Computed values

NaCd2GaS4 (I-42m) was studied in PBEsol, where its static dielectric constant equals 8.7.

Within optB86b-vdW, V3W5 (#229) (with the lattice vectors of Nb3W5) is found to have an average DOS within approximately ±0.2 eV of the Fermi level of 0.681 states/eV per atom.

Within PBEsol, wolframite-type NiMoO4 (#13) ((010)-plane biaxial strain: -2%) (remark: not the ground state) is found to have a minimum optical phonon frequency ω_min at the Γ point (imaginary modes negative) of 118.8 1/cm.

ordered Sr0.5Ca0.5SnN2 (#99) was studied in HSE06, where its formation energy equals -0.22 eV/atom.

Within LDA, Y3SbSe2 (#71) is found to have a formation energy of -1.74 eV/atom.

Within HSE12s+SOC, Hf3Si2 (#127) is found to have an average DOS within approximately ±0.2 eV of the Fermi level of 0.512 states/eV per atom.

thortveitite (Sc2Si2O7) (#12) ((100)-plane biaxial strain: -3%) was studied in HSE06, where its computed E_gap equals 6.42 eV.

Within r2SCAN, Ca3InO (Pm-3m) is found to have an average DOS within approximately ±0.2 eV of the Fermi level of 0.651 states/eV per atom.

GeNb2GaSb2 (P-4m2) was studied in PBEsol+DMFT, where its highest long-lived on-site d-electron moment in the paramagnetic (PM) phase equals 0.093 μ_B, its instantaneous d-shell moment (maximum over sites) equals 1.737 μ_B and its quasiparticle mass renormalisation equals 1.095.

Within rVV10, ScGaSb2Te6 (#160) is found to have a formation energy of -0.37 eV/atom.

Nb2AlC (#160) was studied in OFR2, where its computed E_gap equals 0.00 eV. When Nb2AlC (P63/mmc) is measured, the band gap is 0 eV (a metal, no gap).

Ge2Sc (#69) was studied in r2SCAN, where its volume equals 18.6 Å³ per atom.